DFT results

Crystal, Space group, System, Theory, Remark, Maximum zone-center phonon frequency (no LO-TO splitting) [cm^-1], observed
Al₃NiCoPt, P4mm, -, PBEsol, without LO-TO splitting, 367, -
D022 niobium trialuminide, -, -, PET-MAD-S 1.6 (machine-learned potential), without LO-TO splitting, 349, -
aluminium nitride, -, +3% [11̄00] uniaxial strain, PBEsol, without LO-TO splitting, 707, "AlN (F-43m): highest zone-centre phonon = 646 cm⁻¹ (film, infrared spectroscopic ellipsometry)"
RhCuAl2, Fm-3m, -, PET-OMAD-S (machine-learned potential), without LO-TO splitting, 307, -
NaInF2, R-3m, -, PBEsol, without LO-TO splitting, 428, -
AlCo₂W, P4/mmm, -, PBEsol, without LO-TO splitting, 360, -
indium(III) phosphide, -, ε_biax = -0.75% in the (001) plane, PBEsol, without LO-TO splitting, 300, "unstrained InP (zinc blende (B3), F-43m): highest zone-centre phonon = 306.9 cm⁻¹ (confocal micro-Raman)"
aurous sulfide, Pn3̄m, ε_biax = +2% in the (001) plane, PBEsol, without LO-TO splitting, 410, -
AgMo₃, P4/mmm, -, PBE, without LO-TO splitting, 250, -
rock salt strontium sulphide, Fm3̄m, -, PBEsol, without LO-TO splitting, 185, zone-centre TO phonon = 194 cm⁻¹ (NaCl type)
CsCl-type AlIr, -, ε_biax = -1% in the (001) plane, PET-OMat-S (machine-learned potential), without LO-TO splitting, 286, -
Al₃P₂N, P3m1, -, PBEsol, without LO-TO splitting, 668, -